Simulation summary

Ra2GaSbS5 [Pnma] | r2SCAN meta-GGA | r2SCAN-calculated ε$_{inf}$ 5.25
AgZn$_{2}$GaS$_{4}$ [I$\bar{4}$2m] | r2SCAN meta-GGA | r2SCAN-calculated ε$_{inf}$ 5.85
LiSiON [Pca2$_{1}$] | r2SCAN meta-GGA | r2SCAN-calculated ε$_{inf}$ 3.18
Li$_{2}$CdO$_{2}$ [P$\bar{3}$m1] | r2SCAN meta-GGA | r2SCAN-calculated ε$_{inf}$ 3.79
CuZn$_{2}$GaTe$_{4}$ [I$\bar{4}$2m] | r2SCAN meta-GGA | r2SCAN-calculated ε$_{inf}$ 9.43
Ag$_{2}$ZnSiTe$_{4}$ [I$\bar{4}$] | r2SCAN meta-GGA | r2SCAN-calculated ε$_{inf}$ 9.25
ordered Ba$_{0.6}$Sr$_{0.4}$Cl$_{2}$ [R$\bar{3}$m] | r2SCAN meta-GGA | r2SCAN-calculated ε$_{inf}$ 2.77
dysprosium orthogallate (DyGaO$_{3}$) [Pnma] | r2SCAN meta-GGA | r2SCAN-calculated ε$_{inf}$ 4.21
MgInAlTe$_{4}$ [I$\bar{4}$] | r2SCAN meta-GGA | r2SCAN-calculated ε$_{inf}$ 6.91
BaIn$_{4}$Se$_{7}$ [Pmn2$_{1}$] | r2SCAN meta-GGA | r2SCAN-calculated ε$_{inf}$ 5.95
PdSe$_{4}$S$_{2}$I$_{2}$ [P$\bar{1}$] | r2SCAN meta-GGA | r2SCAN-calculated ε$_{inf}$ 9.23
selenium(II) iodide (SeI$_{2}$) [P4$_{2}$/mnm] | r2SCAN meta-GGA | r2SCAN-calculated ε$_{inf}$ 9.61
Ca4MgO5 [C2/m] | r2SCAN meta-GGA | r2SCAN-calculated ε$_{inf}$ 3.48
rutile germanium oxide [P4$_{2}$/mnm] | r2SCAN meta-GGA | r2SCAN-calculated ε$_{inf}$ 3.99 [observed: electronic permittivity = 4.1 (in the basal plane)]
Ga2SnSiS6 [Fdd2] | r2SCAN meta-GGA | r2SCAN-calculated ε$_{inf}$ 5.93
orthorhombic MgSiN2 [Pna21] | r2SCAN meta-GGA | r2SCAN-calculated ε$_{inf}$ 4.07